* hcp Cu (space group P63/mmc): PET-OMat-S (machine-learned potential) volume per atom 11.8 Å3/atom [lab value: Cu (Fm-3m): volume 11.81 Å³/atom (diffraction)]
* InGa2Al2Sb5 (space group Cm): LDA volume per atom 29.1 Å3/atom
* rutile VO2 (space group P42/mnm): PET-OMat-S (machine-learned potential) (remark: doubtful: it relaxed to a cell whose proportions differ from the given one's by over 8%) volume per atom 10.3 Å3/atom [lab value: volume 9.77 Å³/atom (diffraction)]
* tetragonal Nb$_3$MoCo$_8$ (space group #115): GGA-PBE volume per atom 12.6 Å3/atom